Formula	Space group	measured	Theory	Volume [Å³/atom]
rhombohedral ScRe$_{2}$C$_{2}$	R-3m	-	DFT-r2SCAN	11.7
tetragonal manganese silicon nitride	P4$_{1}$2$_{1}$2	MnSiN2 (Pna21): volume 10.83 Å³/atom (diffraction)	DFT-r2SCAN	11.0